Computed values

At the HISS level, SrTa4O11 (P6322) shows a calculated largest energy gap near the Fermi level of 5.947 eV and a calculated ε(lowest unoccupied) − ε(highest occupied) of 5.947 eV.
At the DFT-LDA level, CsRb2BiF6 (R3) shows a calculated largest energy gap near the Fermi level of 4.784 eV and a calculated ε(lowest unoccupied) − ε(highest occupied) of 4.784 eV.
At the HSE level, a neutral gallium-on-indium antisite (GaIn) (site 1 of 2) in monoclinic In$_{2}$Ga$_{4}$BP$_{7}$ (Cm, monoclinic) (28-atom cell) shows a calculated largest energy gap near the Fermi level of 1.560 eV and a calculated ε(lowest unoccupied) − ε(highest occupied) of 1.560 eV.
According to HSE, CaCoOS (Cmc21) has a calculated largest energy gap near the Fermi level of 3.243 eV, a calculated ε(lowest unoccupied) − ε(highest occupied) of 3.243 eV and a maximum local spin moment of 2.443 μB. Experimentally, CaCoOS (P63mc) has an ordered moment of 2.72 μB (for Co, 8 K, neutron powder diffraction).
At the B1WC level, the neutral carbon vacancy (VC) (site 1 of 3) in triclinic ordered Ge$_{0.5}$SiSn$_{0.5}$C (P1, triclinic) (24-atom cell) (remark: doubtful) shows a calculated largest energy gap near the Fermi level of 0.313 eV and a calculated ε(lowest unoccupied) − ε(highest occupied) of 0.313 eV.
At the B1WC level, Zn6S3Se2Te (P3m1) shows a calculated largest energy gap near the Fermi level of 1.149 eV and a calculated ε(lowest unoccupied) − ε(highest occupied) of 1.149 eV.
At the HSE level, a neutral selenium-on-tin antisite (SeSn) (next to 3 S and 3 Se) in trigonal SnGe$_{2}$SSe$_{2}$ (P3m1, trigonal) (36-atom cell) shows a calculated largest energy gap near the Fermi level of 0.448 eV and a calculated ε(lowest unoccupied) − ε(highest occupied) of 0.052 eV.
At the HSE level, Sr2RuFeO6 (C2/m) shows a calculated largest energy gap near the Fermi level of 1.471 eV, a calculated ε(lowest unoccupied) − ε(highest occupied) of 1.471 eV and a maximum local spin moment of 4.179 μB.
At the sX-LDA level, Te substituting for S (site 1 of 3) in Ag3AsS4 (Pmn21) (1 in 16) shows a calculated largest energy gap near the Fermi level of 1.091 eV and a calculated ε(lowest unoccupied) − ε(highest occupied) of 1.091 eV.
At the LC-ωPBE+SOC level, a neutral cadmium-on-mercury antisite (CdHg) (site 2 of 3) in trigonal ordered Cd$_{0.5}$Hg$_{0.5}$Se (P3m1, trigonal) (36-atom cell) shows a calculated largest energy gap near the Fermi level of 4.819 eV and a calculated ε(lowest unoccupied) − ε(highest occupied) of 4.819 eV.
According to r2SCANh, Cd substituting for Zn in RbZn2BO3Cl2 (R32) (7.14% Cd) has a calculated largest energy gap near the Fermi level of 5.049 eV and a calculated ε(lowest unoccupied) − ε(highest occupied) of 5.049 eV. As measured, undoped RbZn2BO3Cl2 (R32) has an optical gap of 6.26 eV (UV absorption).
According to HSEsol, Ba2TiSe4 (P21/m) has a calculated largest energy gap near the Fermi level of 2.691 eV and a calculated ε(lowest unoccupied) − ε(highest occupied) of 2.691 eV.